Calculations on HfWRuC (P-6m2) with DFT-r2SCAN yield a resistivity at 300 K of 34.7 μΩ cm. Calculations on Ba2NiLi (R3m) with PET-OMat-S (machine-learned potential) yield a formation energy of 0.04 eV per atom. Calculations on SrCaGe2Se4 (P2/m) (+2.4% biaxial strain in the (001) plane) with DFT-PBEsol (remark: doubtful) yield a mean electronic relative permittivity of 10.56 and a long-wavelength refractive index (mean over directions) of 3.250. Calculations on Li3UO4 (I4/mmm) with DFT-HSE06 yield a calculated band gap of 3.41 eV. Calculations on MnPtF6 (R-3) (uniaxial strain ε = +2% along [11-20]) with DFT-r2SCAN yield a volume of 13.5 Å³ per atom. Experiment gives unstrained MnPtF6 (R-3) a volume of 13.30 Å³/atom (diffraction). With DFT-PBEsol, we obtain for Pb4Se5S3 (Cm) a density of states within about 0.4 eV of the Fermi level of 0.546 states/eV per atom, a highest zone-centre vibration of the computed cell of 243.5 cm⁻¹ and an energy of mixing from PbS2 and PbSe2 in the Fd-3m structure of 1.861 meV/atom. Calculations on Y3Ru2Zn (P4/mmm) with GAM yield a formation energy of -0.21 eV per atom. Calculations on WCuIrRh (I-4m2) with DFT-r2SCAN (remark: without LO-TO splitting) yield a highest zone-center phonon frequency of 220 cm⁻¹. With DFT-HSE06, we obtain for Pb2FeO2F2 (I4/mmm) (remark: doubtful) a calculated band gap of 2.11 eV. Calculations on Bi3SbSe2Te4 (R3m) (uniaxial strain ε = +0.75% along [1-100]) with r2SCAN+D3(BJ) yield a lattice constant a of 4.306 Å, a lattice constant c of 60.63 Å, a density of 7.285 g/cm³, a mean distance to the nearest neighbour of 3.000 Å, a shortest distance from Bi to its first shell of neighbours of 2.886 Å and a longest distance from Bi to its first shell of neighbours of 3.269 Å. Calculations on Ca3At4I2 (P-1) with HSE06+D3 yield a mean distance from I to its 3 nearest neighbours of 3.148 Å. With DFT-r2SCAN, we obtain for AuAlS2 (C2/c) (biaxially strained by +0.75% in the (001) plane) a longest distance from Al to its first shell of neighbours of 2.508 Å and a strain normal to the (001) plane of -0.774 %. With r2SCANh, we obtain for Ga3AlBP5 (R3m) (uniaxial strain ε = -2.25% along [11-20]) a volume of 18.3 Å³ per atom. Calculations on SnGeTiO6 (P312) with SOGGA11 (remark: without LO-TO splitting) yield a highest zone-center phonon frequency of 686 cm⁻¹. Calculations on Y2ScRh3Ni3In3 (Imm2) (biaxially strained by +1% in the (010) plane) with HSE12s yield a density of states within about 0.4 eV of the Fermi level of 0.457 states/eV per atom, an energy relative to the unstrained cell of 2.551 meV/atom and a mean in-plane stress, positive in tension of 2.247 GPa. Calculations on cotunnite-type CaF2 with LAK yield a calculated smallest direct gap of 8.468 eV. Experimentally, CaF2 (Fm-3m) has a smallest direct gap of 12.1 eV (far-UV reflectance).